Simulation summary

## SnSSe, ultrathin sheet, under an in-plane biaxial strain of +3%
revPBE results
calculated smallest direct gap: 1.187 eV

## ordered Zr$_{0.5}$Ti$_{0.5}$N (P4/mmm, #123), biaxial ε$_∥$ = -2.4%, (001) plane
WC results
remark: without LO-TO splitting
top optical phonon: 649 cm-1

## CaCu$_3$Ti$_4$O$_{12}$ (Im$\bar{3}$, #204), biaxial ε$_∥$ = +0.75%, (111) plane
DFT (PBEsol) results
density of states within about 0.4 eV of the Fermi level: 0.167 states/eV per atom
spin polarisation near the Fermi level: 2.13 %
largest spin moment on one atom: 0.536 μB
energy relative to the unstrained cell: 1.152 meV/atom
mean in-plane stress, positive in tension: 2.741 GPa
expt.: CaCu3Ti4O12 (Im-3): ordered moment = 0.796 μB (for Cu, at 2 K, by neutron diffraction, on a single crystal)

## Cd$_5$Zn$_3$S$_7$Se (R3m, #160)
PET-MAD-S 1.6 (machine-learned potential) results
energy of formation: -0.86 eV/atom